Computed values

GaB₂P₃ (space group P3m1), ε_biax = +1.6% in the (0001) plane by PBEsol → strain energy Es 5.681 meV/atom, average in-plane stress (tensile positive) 4.161 GPa
CsIrS₂ (space group R3m) by r2SCAN → frequency of the lowest Γ-point optical mode (negative values denote imaginary frequencies) 65.00 cm-1, mean electronic dielectric constant ε∞ 8.120, long-wavelength index of refraction (isotropic average) 2.849
FrCs₃I₄ (space group Cmmm) by PET-MAD-S 1.6 (machine-learned potential) → formation energy -1.89 eV atom⁻¹
Ta₃Cd (space group Cmmm) by r2SCAN → N(E) within ~0.2 eV of EF 0.921 states/eV per atom, mean Fermi speed 3.908 10⁵ m/s, arithmetic mean of the Voigt and Reuss shear moduli 50.43 GPa, Hill-averaged Young's modulus 137.1 GPa, polycrystalline Poisson's ratio ν (Hill average) 0.359, longitudinal sound speed in the polycrystalline material 3.954 km s⁻¹
CuPtF6 (space group R-3), +1% uniaxial strain along [0001] by r2SCAN → V/N 12.1 Å³ per atom [measured: unstrained CuPtF6 (P-1): volume 12.28 Å³/atom (diffraction)]
Mg₅CdZn₂O₈ (space group P4/mmm), external pressure of 2.5 GPa by PBEsol → frequency of the lowest Γ-point optical mode (negative values denote imaginary frequencies) 72.69 cm-1
Al₃AsSb₂ (space group I4̄m2), [001] axis strained uniaxially by +3% by RS-DDH → calculated Eg 1.37 eV
double perovskite Ba₂ScNbO₆ by r2SCAN (remark: without LO-TO splitting) → top zone-centre optical mode 794 cm-1